First-principles data

When Al2NP (space group No. 160) is calculated with PBEsol0, the calculated direct gap E_g,dir is 0.816 eV.
When Ti3NiSi4 (space group No. 6) (external pressure of 5 GPa) is calculated with DFT-PBEsol, the DOS at E_F is 0.488 states/eV per atom.
When Ti2PtPdSi2 (space group No. 31) (-2.4% uniaxial strain parallel to [001]) is calculated with DFT-PBE, the V/N is 14.8 Å^3/atom.
We ran DFT-PBE on Y2NiMnO6 (yttrium nickel manganite) (space group No. 187) and found that its V/N is 12.5 Å^3/atom.
When La4Y2O9 (space group No. 146) (+1% (0001) biaxial strain) is calculated with DFT-PBEsol, the V/N is 15.2 Å^3/atom.
We ran PET-MAD-S 1.6 (machine-learned potential) on Cs3BiSbCl9 (space group No. 156) and found that its V/N is 34.4 Å^3/atom.
We ran DFT-PBEsol on Cu2PbZrS4 (space group Pm) and found that its mean first-shell distance at the S site is 2.420 Å.
We ran DFT-PBE on Ca2CoVO6 (space group No. 123) (remark: doubtful) and found that its largest atomic spin magnetic moment is 1.383 μB.
When Al4AsN3 (space group No. 215) is calculated with DFT (r2SCAN), the V/N is 13.0 Å^3/atom.
When InGa4Sb5 (space group No. 160) is calculated with PET-OMat-S (machine-learned potential), the formation energy from the elements is -0.12 eV per atom.
When CoNi2GeSi2 (space group Pm) (+3% biaxial strain in the (001) plane, other dimensions held) is calculated with DFT-PBEsol, the mean density of states in a window of roughly ±0.4 eV centred on E_F is 0.301 states/eV per atom, the E_strained − E_unstrained is 26.07 meV/atom and the avg. in-plane stress (+ = tension) is 11.12 GPa.
When Sc2S2Se (space group No. 164) is calculated with PET-OMat-S+D3(BJ) (machine-learned potential), the V/N is 26.9 Å^3/atom.
We ran DFT-PBEsol on Hf3ZrO8 (space group No. 111) (-1% uniaxial strain parallel to [001]) and found that its E_strained − E_unstrained is 1.044 meV/atom and its tension-positive uniaxial stress is -3.178 GPa.
We ran EAM (force field) on Ti2W2Cu (space group No. 8) (+1% uniaxial strain parallel to [010]) (remark: doubtful: it relaxed to a cell whose proportions differ from the given one's by over 8%) and found that its V/N is 16.0 Å^3/atom.
When B1 silver monochloride is calculated with DFT (LDA), the average electron effective mass is 0.25 m₀. Experimentally, it has an electron mass of 0.3988 m_e (cyclotron resonance).
We ran HSE06@PBE on Li2TaNbO6 (space group R-3) and found that its calculated band-gap energy is 4.82 eV.